Simulation summary

Pt5Al3 (Pbam), with b the longest axis and c the shortest by DFT-r2SCAN -> lattice constant a 5.425 Å, cell parameter along the b axis 10.793 Å, lattice parameter c 3.972 Å [measured: a = 5.417, b = 10.704, c = 3.956 Å (Ge3Rh5 type, powder XRD with LaB6 standard, on the paper's own axes)]
thermal ALD of Rh on Rh(211) from Rh(acetylacetonate)(CO)2, followed by NH3, doses: 10 Pa for 2 s then 100 Pa for 10 s, with 5 s purges, acac: acetylacetonate by a mean-field microkinetic model on RPBE//rev-vdW-DF2 (worse than guessing on published processes) (remark: this model missed its lab check; every site acts as a step edge in the model; the precursor already loosens a ligand as it lands; the model has no sink for the precursor's carbon, so any that stays limits growth; saturation is unsure, as dense layers rebuild the surface; no growth of Rh, with solid C favoured; that may be false, as this functional puts deposition too far uphill) -> net Rh growth per cycle at 100 °C 0.00 atoms/nm², net Rh growth per cycle at 200 °C 0.00 atoms/nm²